Calculated properties

Calculations on ilmenite-type ZnSiO3 with r2SCAN yield a volume of 9.0 Å³/atom. As measured, ZnSiO3 (C2/c) has a volume of 11.05 Å³/atom (diffraction). With r2SCAN, we obtain for Fe2IrGe (F-43m) a volume of 12.9 Å³/atom. Calculations on Cs2MnPdBr6 (Fm-3m) with r²SCAN+U+rVV10 yield a volume of 30.0 Å³/atom. Calculations on La5ZnIn4 (P4/mmm) with r2SCAN yield a volume of 30.1 Å³/atom. Calculations on Ba2In4GaAl3 (P-4m2) with r2SCAN yield a volume of 26.7 Å³/atom. With r2SCAN, we obtain for ScPt2Sn (Pmmn) a volume of 17.5 Å³/atom. When ScPt2Sn (Fm-3m) is measured, the volume is 17.28 Å³/atom (diffraction). With r2SCAN, we obtain for Sc13Al2 (P-1) a volume of 23.7 Å³/atom. Calculations on Sr4ZnIn (P4/mmm) with r2SCAN yield a volume of 39.2 Å³/atom. With r2SCAN, we obtain for Pd8AlSb2 (Immm) a volume of 16.3 Å³/atom. Calculations on LaIrPdSi2 (I-4m2) with r2SCAN yield a volume of 17.9 Å³/atom. With r2SCAN, we obtain for SrCaAl2 (Amm2) a volume of 31.4 Å³/atom. Calculations on NiRh5Pt4 (P4/mmm) with r2SCAN yield a volume of 14.1 Å³/atom.